In the lab, unstrained ZnGeP2 (chalcopyrite, I-42d) shows a smallest direct gap of 2.37 eV (298 K). chalcopyrite ZnGeP2 (I-42d) (-1.5% biaxial strain in the (110) plane, other dimensions held) was studied in revM06, where its calculated minimum direct band gap equals 3.152 eV.
GeCPb6 (Cmm2) was studied in r2SCAN (remark: doubtful), where its density of electronic states g(E) within roughly 0.2 eV on either side of the Fermi level equals 0.304 states/eV per atom.
Within PBEsol, SnGe4C (Cm) (-0.5% uniaxial strain along [001]) is found to have a volume of 20 Å^3/atom.
TaHfS3Te (P3m1) was studied in RPA@r²SCAN, where its enthalpy of formation equals -1.2 eV/atom.
Al4PNSb2 (I-42m) was studied in MACE-MPA-0 (machine-learned potential) (remark: without LO-TO splitting), where its highest optical phonon frequency at Γ equals 527 cm^-1.
CuLu3GeS7 (P63) (at 5 GPa) was studied in HSE06, where its volume equals 18 Å^3/atom.
Within PBEsol, CuInSiTe4 (I-4) is found to have a hole effective mass m_h* harmonically averaged over directions of 0.210 m0, a polycrystalline shear modulus in the Voigt-Reuss-Hill approximation of 16.46 GPa, an isotropic Young's modulus in the Voigt–Reuss–Hill (VRH) scheme of 42.06 GPa, a second-order elastic constant C11 of 49.90 GPa and a second-order elastic constant C12 of 16.80 GPa.
As measured, unstrained PbSe (halite, Fm-3m) has a hole mass of 0.34 m_e. Within r²SCAN+rVV10, PbSe (lead selenide) (Cmcm) (on the lattice of PbS) (remark: doubtful) is found to have a hole effective mass m_h* harmonically averaged over directions of 0.146 m0.
Within RS-DDH, In2YbO4 (C2/m) (remark: 4f levels left out) is found to have a calculated minimum direct band gap of 2.191 eV.
GaCsCl3 (Pm-3m) was studied in MS2, where its density of electronic states g(E) within roughly 0.2 eV on either side of the Fermi level equals 0.171 states/eV per atom.
ordered Hf0.75Zr0.25O2 (P-4m2) was studied in SevenNet-l3i5 (machine-learned potential), where its enthalpy of formation equals -3.4 eV/atom.
PtLiRbF6 (P312) was studied in PBEsol (remark: doubtful), where its CBM effective mass equals 6.78 m0.
Within r2SCAN, C8H7AsO2 (P21) (remark: doubtful: it includes the strain energy of another functional's geometry) is found to have an enthalpy of formation of -0.1 eV/atom.
Within optPBE-vdW, Sn2Ti3N5 (C2/m) (-3% biaxial strain in the (010) plane) is found to have a density of electronic states g(E) within roughly 0.2 eV on either side of the Fermi level of 0.436 states/eV per atom.
As measured, unstrained CsHgN3O6 (R3) has a = 7.83 Å (powder X-ray diffraction). CsHgN3O6 (R3) (-3% biaxial strain in the (0001) plane) was studied in HSE06, where its cell length a equals 7.689 Å, its lattice parameter c equals 9.965 Å, its ρ equals 4.604 g/cm3, its avg. NN distance r_NN equals 1.525 Å, its distance from cesium to the closest atom in its first coordination shell equals 3.134 Å and its longest Cs–X distance (X = first-shell neighbor) equals 3.368 Å.
Within BEEF-vdW, Cu7Ag (Fm-3m) is found to have a density of electronic states g(E) within roughly 0.2 eV on either side of the Fermi level of 0.321 states/eV per atom, a polycrystalline shear modulus in the Voigt-Reuss-Hill approximation of 45.89 GPa, an isotropic Young's modulus in the Voigt–Reuss–Hill (VRH) scheme of 121.1 GPa, a second-order elastic constant C11 of 144.2 GPa, a second-order elastic constant C12 of 95.39 GPa and a second-order elastic constant C44 of 69.93 GPa.
As measured, Zr2Al3 (Fdd2) has a density of 4.7 g/cm³ (X-ray density). Zr2Al3 (Cmcm) was studied in r2SCAN, where its ρ equals 4.690 g/cm3, its avg. NN distance r_NN equals 2.703 Å, its cell length a equals 3.281 Å, its lattice parameter b equals 26.13 Å, its lattice parameter c equals 4.352 Å and its average first-shell bond length around the Al site equals 2.554 Å.
ordered Mg0.5Cd0.5CuTe2 (I-4m2) was studied in BEEF-vdW, where its density of electronic states g(E) within roughly 0.2 eV on either side of the Fermi level equals 0.589 states/eV per atom.
Within r2SCAN, Ni4Pt3Co (P4/mmm) is found to have a calculated E_g of 0.0 eV.
Ge2Ga2Se5 (P-3m1) was studied in LDA, where its enthalpy of formation equals -0.4 eV/atom.
Within LDA, MnLaSiN (P4/nmm) is found to have an orbital part of the moment on the most strongly magnetic element of 0.036 μB, a ν_VRH of 0.327, a longitudinal wave velocity of the polycrystalline aggregate of 6.087 km s⁻¹, a transverse wave speed c_T in a polycrystalline solid of 3.085 km s⁻¹ and a Debye characteristic temperature from elastic data of 418.9 K.
Within MACE-MPA-0 (machine-learned potential), ordered PbZr0.5Ti0.5O3 (Pmm2) (+0.75% biaxial strain in the (001) plane) is found to have a strain energy of 0.334 meV atom⁻¹ and a mean biaxial stress (tension positive) of 0.444 GPa.
AlZr6Mg (Cmmm) (Cmmm order) was studied in PET-OMAD-S (machine-learned potential), where its volume equals 21 Å^3/atom.
AlIrO4 (I41md) (at 7.5 GPa) was studied in r2SCAN, where its reflectance at 589 nm equals 26.22 %, its index of refraction at 589 nm equals 2.274, its absorption index k at 589 nm equals 1.269, its index of refraction at 193 nm equals 2.292 and its absorption index k at 193 nm equals 0.875.